| crystal | space group | case | functional | result | experiment |
|---|---|---|---|---|---|
| LiRhSiZr | F-43m | - | r2SCAN-L | directional harmonic mean hole mass ⟨1/mh*⟩⁻¹ 0.982 mₑ | - |
| KLuTe2 | R-3m | - | PBEsol+SOC | me* 0.42 mₑ | - |
| monoclinic Ga2S3 | - | under +2.25% shear between [001] and [010] | TASK | theoretical bandgap 3.20 eV | unstrained Ga2S3 (monoclinic, Cc): band gap 3.05 eV (single crystal, 300 K, thermoreflectance) |
| Pb2H2Cl4 | P21/c | - | r2SCAN+rVV10 | directional harmonic mean hole mass ⟨1/mh*⟩⁻¹ 1.153 mₑ | - |